{"formula": "Ag3AsS4", "sg": "I-42m", "xc": "BEEF-vdW", "theoretical band gap [eV]": 0.45}
{"formula": "PdGeF6", "sg": "R-3m", "xc": "hybrid DFT (HSE06)", "remark": "doubtful: it includes the strain energy of another functional's geometry", "formation energy [eV per atom]": -1.48}
{"formula": "sphalerite ZnSe", "case": "uniaxial [110] strain of +2.25%", "xc": "DFT-PBEsol", "remark": "doubtful", "mean electronic relative permittivity": 7.479, "long-wavelength refractive index (mean over directions)": 2.735, "measured": "unstrained ZnSe (F-43m): electronic permittivity 6.2, refractive index 2.4 (infrared)"}
{"formula": "Cu2FeBr4", "sg": "I-42m", "xc": "BEEF-vdW", "formation energy [eV per atom]": -0.52}
{"formula": "SrAgPO4", "sg": "Cmcm", "xc": "SOGGA11", "mean electron effective mass [electron masses]": 0.50}
{"formula": "MgZr4Cu", "sg": "P4/mmm", "xc": "BEEF-vdW", "formation energy [eV per atom]": -0.07}
{"formula": "InAl3N3P", "sg": "Pm", "case": "-2.25% biaxial strain parallel to (001), zero out-of-plane strain", "xc": "DFT (LDA)", "theoretical band gap [eV]": 0.00}
{"formula": "Mg4Au4Cd3Ga", "sg": "P-43m", "xc": "MACE-MPA-0 (machine-learned potential)", "shear modulus (Hill average) [GPa]": 9.94, "Young's modulus (Hill average) [GPa]": 27.99, "elastic constant C11 [GPa]": 63.22, "elastic constant C12 [GPa]": 44.61, "elastic constant C44 [GPa]": 10.39, "Poisson's ratio (Hill average)": 0.408}
{"formula": "Li3Sb", "sg": "Fm-3m", "case": "+3% biaxial strain in the (001) plane", "xc": "DFT (r2SCAN)", "energy relative to the unstrained cell [meV/atom]": 4.442, "mean in-plane stress, positive in tension [GPa]": 1.315}
{"formula": "HfAuZnIn", "sg": "F-43m", "xc": "DFT (r2SCAN)", "volume [Å³ per atom]": 18.6}
{"formula": "TiPd2", "sg": "Fmmm", "xc": "SOGGA", "density of states within about 0.4 eV of the Fermi level [states/eV per atom]": 0.641}
{"formula": "ScAlN2", "sg": "P3m1", "case": "[11-20] axis strained by -2.25%, remaining dimensions unchanged", "xc": "DD-PBE0", "theoretical smallest direct gap [eV]": 4.461}
{"formula": "VRh3", "sg": "Pm-3m", "case": "+1.5% uniaxial strain along [111]", "xc": "rev-vdW-DF2", "theoretical band gap [eV]": 0.00}
{"formula": "GePb2Te3", "sg": "P-3m1", "case": "at 2 GPa", "xc": "DFT (LDA)", "remark": "without LO-TO splitting", "highest zone-center phonon frequency [cm⁻¹]": 152}
{"formula": "Ga2B4As3Sb3", "sg": "P3m1", "case": "(0001) biaxial strain, ε = -1%", "xc": "DFT-PBEsol", "remark": "without LO-TO splitting", "highest zone-center phonon frequency [cm⁻¹]": 651}
{"formula": "Nb2Ru2CN2", "sg": "Imm2", "xc": "SG4", "volume [Å³ per atom]": 11.0}
{"formula": "KBiSeTe", "sg": "R3m", "xc": "PET-MAD-S 1.6 (machine-learned potential)", "bulk modulus [GPa]": 29}
{"formula": "TaV2N", "sg": "C2/m", "xc": "DFT (LDA)", "remark": "doubtful: it includes the strain energy of another functional's geometry", "formation energy [eV per atom]": -0.93}
{"formula": "Cu3AlS4", "sg": "I-42m", "case": "uniaxial [001] strain of +0.75%", "xc": "hybrid DFT (HSE06)", "volume [Å³ per atom]": 18.2}
{"formula": "Ti6Ga2N", "sg": "P-3m1", "xc": "DFT-PBEsol", "formation energy [eV per atom]": -0.78}
{"formula": "Na5LiCl3Br3", "sg": "P1", "xc": "PET-OMAD-S (machine-learned potential)", "formation energy [eV per atom]": -1.66}
{"formula": "Sr4GeTe5", "sg": "I4/mmm", "xc": "DFT-PBEsol", "remark": "without LO-TO splitting", "highest zone-center phonon frequency [cm⁻¹]": 155}
{"formula": "Cs2NaInI4", "sg": "P2/m", "xc": "TASK", "theoretical band gap [eV]": 4.31}
{"formula": "Y2InAlN4", "sg": "P3m1", "xc": "DFT-PBEsol", "remark": "doubtful", "hole mass (harmonic mean over directions) [m_e]": 0.436}